Crystal; Symmetry; System; Method; Remark; Result; expt.
trigonal SiGe; P3m1, no. 156; +3% biaxial strain in the (0001) plane; LDA; doubtful: the gap is so narrow that the bands may be crossed or inverted; calculated Eg^dir 0.111 eV; -
orthorhombic GeSiO4; Cmmm, no. 65; -1.2% uniaxial strain along [100]; HSE03; -; calculated energy gap 4.47 eV; -
Al2PAs; R3m; -1% biaxial strain in the (0001) plane; PBEsol; -; calculated energy gap 1.16 eV; -
cubic MgSr; Pm-3m, no. 221; at 2 GPa; PBE; without LO-TO splitting; top zone-centre optical mode 185 1/cm; -
Ti3MoCN3; Amm2; -; r²SCAN; -; density of electronic states g(E) within roughly 0.2 eV on either side of the Fermi level 0.320 states/eV per atom; -
pyrite-type PtAs2; -; -; rev-vdW-DF2; -; "GH 83.86 GPa; modulus of elasticity (Hill average) 208.8 GPa; elastic modulus C11 291.1 GPa; elastic modulus C12 59.09 GPa; elastic modulus C44 67.35 GPa; Voigt-Reuss-Hill Poisson ratio ν_VRH 0.245"; -
NaLiTe; Pnma; -; PET-OMat-S (machine-learned potential); -; formation enthalpy -1.01 eV atom⁻¹; -
hexagonal ScLaO3; P63/mmc, no. 194; +2% uniaxial strain along [0001]; PBEsol; without LO-TO splitting; top zone-centre optical mode 663 1/cm; -
WGeSiO6; P2; +1% biaxial strain in the (001) plane; LDA; -; calculated Eg^dir 0.625 eV; -
rhombohedral MnMg3Rb4F12; R-3m, no. 166; -; PBE+U; -; largest local magnetic moment (spin contribution) 4.680 μB; -
trigonal Mo2W2Se7Te; P3m1, no. 156; -; GFN1-xTB (tight binding); doubtful: it relaxed to a cell whose proportions differ from the given one's by over 8%; bulk modulus K 54 GPa; -
GeSnSe4; -; sheet; LDA; without LO-TO splitting; top zone-centre optical mode 287 1/cm; -
monoclinic Nb6AsP5; C2, no. 5; +2% uniaxial strain along [100]; PBE; -; volume per atom 16.4 Å^3/atom; -
hexagonal Au10SrBa; P6/mmm, no. 191; -; PBEsol; -; density of electronic states g(E) within roughly 0.4 eV on either side of the Fermi level 0.371 states/eV per atom; -
cubic Al3BP4; P-43m, no. 215; -; PBE; -; volume per atom 18.3 Å^3/atom; -
BiPbO2; P63/mmc; -; PBE; -; "density 9.148 g cm⁻³; mean distance to the closest neighbouring atom 2.324 Å; cell parameter a 3.605 Å; unit-cell parameter c 14.46 Å; mean Bi-site bond distance (CN = 2) 2.273 Å"; -
SnSe; -; sheet; HSE06@PBE; -; electron affinity χ 3.26 eV; -
L10 NiFe; P4/mmm; -; EAM (force field); without LO-TO splitting; top zone-centre optical mode 297 1/cm; -
orthorhombic In2Ag9Au; Cmmm, no. 65; -; optB88-vdW; -; calculated energy gap 0.00 eV; -
hexagonal W2S3Se; P-6m2, no. 187; P-6m2 order with 15% unlike pairs; GFN1-xTB (tight binding); -; volume per atom 17.4 Å^3/atom; -
cubic InN; F-43m, no. 216; +1% uniaxial strain along [111]; LDA; without LO-TO splitting; top zone-centre optical mode 465 1/cm; InN (F-43m): highest zone-centre phonon = 457 cm⁻¹ (film, Raman scattering)
orthorhombic AlRuAuRh; Pmmm, no. 47; at 9 GPa; PBE; -; "density of electronic states g(E) within roughly 0.2 eV on either side of the Fermi level 0.702 states/eV per atom; Fermi velocity averaged over the Fermi surface 3.886 10⁵ m/s"; -
monoclinic In8P7As; Cm, no. 8; -; PET-OMAD-S (machine-learned potential); -; bulk modulus K 56 GPa; -
rhombohedral ZnCaO2; R3m, no. 160; R3m order with 38% unlike pairs; LDA; doubtful: it includes the strain energy of another functional's geometry; ΔE relative to the R-3m ordered structure (25% unlike pairs) -6.846 meV/atom; -